First-principles data

Pb2CoWO6 (lead cobalt tungstate) [C2/m, No. 12], (10-1) facet, top layer 2 O, then O, from the bulk band edges by HSE -> electron affinity 3.38 eV
IrNi (100) [C2/m, No. 12], top layer IrNi, then IrNi by r²SCAN -> surface energy 2.54 J/m²
Bi2NdO4I [P4/mmm, No. 123], tin-for-bismuth substitution, Δμ at the growth limit of lowest defect ΔH_f by r²SCAN with HSE06 band edges -> formation energy with Fermi level at valence band top (charge +1) 0.79 eV, formation energy with Fermi level at valence band top (charge 0) 1.77 eV, formation energy with Fermi level at valence band top (charge -1) 3.04 eV
GexSn1−xSe (x = 0.25) [Pnma, No. 62], random substitutional alloy by HSE -> gaps to the conduction edge at other points (Γ) 1.28 eV, gaps to the conduction edge at other points (near k = (0, 0.43, 0.1)) 1.35 eV, gaps to the conduction edge at other points (near k = (0, 0.31, 0.23)) 1.38 eV, gaps to the conduction edge at other points (near k = (0, 0, 0.16)) 1.41 eV
BaZn5 [Cmcm], (110) surface, ending in half a plane of Zn over Ba by r²SCAN -> work function 2.63 eV
Pd5Ni (100) [P4/mmm, No. 123], top layer a half layer of NiPd2, then 3 Pd by r²SCAN -> work function 4.68 eV
Ca2GeSiN4 [I-4, No. 82], aluminum-for-germanium substitution by r²SCAN with HSE06 band edges -> unpaired electrons (charge +3) 0.00, unpaired electrons (charge +2) 1, unpaired electrons (charge +1) 0.00, unpaired electrons (charge 0) 1, unpaired electrons (charge -1) 0.00
monoclinic zirconia, titanium–vacancy defect pair (Ti_Zr–Vac_Zr) by HSE (remark: some electrons of Ti_Zr–v_Zr(-5) may be the host's own; Ti_Zr–v_Zr(-5) may not be converged; Ti_Zr–v_Zr can rearrange into a lower defect) -> net spin moment (charge -5) 1 μB
tetragonal SrTiO3 [I4/mcm], (101) surface, ending in half a plane of SrO3 over Ti, SrO3 and Ti, from the bulk band edges by r²SCAN -> ionization potential 6.17 eV [expt.: SrTiO3 (cubic perovskite, Pm-3m): ionisation energy 7.5 eV ((001) face, photoelectron spectroscopy)]
Si2CN4 [Aea2, No. 41], arsenic-for-silicon substitution by HSE -> transition level above valence band (+1/-1) 2.60 eV, transition level below conduction band (+1/-1) 3.19 eV
Hg3Rb2S4 [Ibam, No. 72], sulfur self-interstitial by r²SCAN+rVV10 with HSE06 band edges -> zero phonon line (electron capture at charge +2) 1.75 eV, relaxation energy (electron capture at charge +2) 1.21 eV
sapphire (alumina), oxygen vacancy defect, Δμ at the growth limit of lowest defect ΔH_f by r²SCAN with HSE06 band edges -> formation energy with Fermi level in mid gap 1.81 eV
α-germanium, substitutional fluorine by r²SCAN with HSE06 band edges (remark: further charges may be stable) -> unpaired electrons (charge +1) 0.00, unpaired electrons (charge -1) 0.00, unpaired electrons (charge -2) 1, unpaired electrons (charge -3) 0.00
CdCu2GeTeSe3 [Cm, No. 8], fluorine-for-tellurium substitution, Δμ at the growth limit of lowest defect ΔH_f by r²SCAN+rVV10 with HSE06 band edges -> formation energy with Fermi level in mid gap 1.39 eV
monoclinic hafnium oxide [P21/c, No. 14], niobium–nitrogen defect pair (Nb_Hf–N_i) by HSE (remark: Nb_Hf–N_i can rearrange into a lower defect; N_i(-3) can rearrange into a lower defect; the host may rearrange around N_i(-3); N_i can rearrange into a lower defect) -> binding energy (positive if they attract) (Fermi level at the conduction band's bottom) -0.17 eV
V2CoS4 (100) [C2/m, No. 12], top layer a half layer of Co, then S by r²SCAN -> outer atoms move out from slab middle (Co) -0.49 Å